Computed values

- CuNb$_5$ [No. 10]: DFT (r2SCAN) cell volume per atom 17.0 Å³/atom
- ordered Hf$_{0.5}$Zr$_{0.5}$S$_{1.25}$Te$_{0.75}$ [No. 6]: r²SCAN+D3(BJ) cell volume per atom 26.1 Å³/atom
- tetragonal BiOBr [P4/nmm]: PET-MAD-S 1.6+D3(BJ) (machine-learned potential) cell volume per atom 20.8 Å³/atom [experiment: volume = 20.64 Å³/atom (diffraction)]
- SnAu$_2$Ag [No. 36]: HSE12s (remark: doubtful: it relaxed to a cell whose proportions differ from the given one's by over 8%) cell volume per atom 19.8 Å³/atom
- Al$_2$Au$_2$Dy [No. 129]: DFT (r2SCAN) cell volume per atom 19.7 Å³/atom
- Cr2Rh3 [I4/mmm]: DFT (PBEsol) cell volume per atom 12.7 Å³/atom
- InZn$_6$SrBa [No. 156]: DFT (r2SCAN) cell volume per atom 22.1 Å³/atom
- ordered Cs$_{0.4}$Li$_{0.6}$I [No. 12]: PET-OMat-S (machine-learned potential) cell volume per atom 40.6 Å³/atom